Calculated properties

crystal; space group; system; measured; theory; remark; static relative permittivity
Sc₂InN₃; P3̄m1; under biaxial strain of +2% in the (101̄0) plane; -; PBEsol; -; 56.3
rock-salt BaSe; Fm3̄m; under biaxial strain of +0.75% in the (001) plane; unstrained BaSe (Fm-3m): static permittivity 10.7; PBEsol; -; 14.0
ScGaN2; R-3m; -; -; PBEsol; -; 46.2
ordered W₀.₅Mo₀.₅SSe; P6̄m2; under biaxial strain of -0.5% in the (0001) plane; -; PBE+D3(BJ); doubtful; 13.5
NaMgAs; P4/nmm; uniaxial [100] strain of -1%; -; r2SCAN; -; 15.4
B3 BeS; -; ε = -3% along [001], all other strain components zero; -; PBE; -; 7.2
TiSiO4; F-43m; -; Ti0.5Si0.5O2 (alloy): static permittivity 23 (sol-gel film calcined at 600 C, 0.5 kHz to 13 MHz, approximate); PBEsol; -; 4.9
witherite (BaCO₃); Pnma; -; static permittivity 8.53 (291 K, at 200 kHz); PBEsol; -; 8.0
GaAl3N4; P-43m; -3% biaxial strain in the (001) plane; -; PBEsol; -; 8.7
α-PbF₂; -; under biaxial strain of +0.5% in the (010) plane; unstrained PbF2 (phase not stated): static permittivity 26.3 (298 K); PBEsol; -; 37.5
SnCdSi₂O₆; C2/c; -; -; PBEsol; -; 13.7
Sr₂HfSnO₆; I4/m; -; -; PBEsol; -; 23.8
KBr; F-43m; -; KBr (Fm-3m): static permittivity 4.7; PBEsol; -; 3.5
anti-K2NiF4-type Ca₄Sb₂O; -; -; -; PBEsol; doubtful; 28.4
ordered Ga₀.₅Al₀.₅N; P3m1; uniaxial [0001] strain of +2%; -; PBEsol; -; 9.6
Mg6SSe5; R3; -; -; PBEsol; -; 7.3
perovskite KMgF₃; Pm3̄m; (001) biaxial strain, ε∥ = +3%, ε⊥ = 0; unstrained KMgF3 (Pm-3m): static permittivity 5.39 (single crystal, infrared reflectivity at room temperature); PBEsol; -; 8.6
Mg2CdZn3O6; Cm; -1.5% uniaxial strain along [001]; -; PBEsol; doubtful; 8.9
ZnTe; -; (001) biaxial strain, ε∥ = +1.6%, ε⊥ = 0; unstrained ZnTe (F-43m): static permittivity 10.1; PBEsol; doubtful; 12.1
BaCl₂; P6̄2m; ε = -3% along [0001], all other strain components zero; unstrained BaCl2 (Pnma): static permittivity 9.81 (298 K); PBEsol; -; 9.6
rock-salt AgCl; -; uniaxial [001] strain of +1.5%; unstrained AgCl (Fm-3m): static permittivity 11.2 (298 K); r2SCAN+D4; -; 10.7
K₃TaO₈; I4̄2m; under biaxial strain of -0.75% in the (001) plane; -; r2SCAN+D3(BJ)-ATM; -; 9.5
ordered Zr₀.₅Ti₀.₅CoBi; P4̄m2; -; -; PBEsol; doubtful; 32.6
HAlO2; Pmn21; at 5 GPa; -; PBE; -; 10.4